Calculated properties

crystal & symmetry & system & theory & remark & result & measured \\
\hline
CoNi$_4$Si$_{10}$ & #166 & - & SCAN & doubtful: it includes the strain energy of another functional's geometry & E$_{form}$ -0.39 eV/atom & - \\
Ti$_2$TaMoSi$_4$ & #25 & -0.75% biaxial strain in the (001) plane & GGA-PBE & - & V/N 15.0 Å³ per atom & - \\
SnSeTe & #186 & - & PBE+D3(BJ) & - & V/N 27.2 Å³ per atom & - \\
Al$_6$PAs$_5$ & #156 & - & GFN1-xTB (tight binding) & - & G$_H$ 29.33 GPa; VRH-averaged elastic modulus E 76.99 GPa; c$_{11}$ 115.0 GPa; c$_{12}$ 49.40 GPa; c$_{13}$ 41.28 GPa; c$_{33}$ 122.0 GPa & - \\
eta2-AlCu & - & -0.8% uniaxial strain along [100] & GGA-PBEsol & - & V/N 13.7 Å³ per atom & unstrained AlCu (C2/m): volume 14.03 Å³/atom (diffraction) \\
alpha-quartz SiO$_2$ & #152 & - & PBE+D3(BJ) & - & V/N 12.6 Å³ per atom & volume 12.56 Å³/atom (diffraction) \\
VSnS$_4$ & #164 & +2% uniaxial strain along [1-100], other dimensions held & PBE+D3(BJ) & - & DOS within ~0.2 eV of E$_F$ 0.346 states/eV per atom; spin polarization near the Fermi level 89.45 %; highest spin magnetic moment among all atomic sites 1.141 μB; strain energy E$_s$ 3.127 meV/atom; applied uniaxial stress (σ > 0 for tension) 2.504 GPa & - \\
RuCoNiSi$_6$ & #156 & +1% biaxial strain in the (0001) plane & GGA-PBEsol & - & V/N 13.5 Å³ per atom & - \\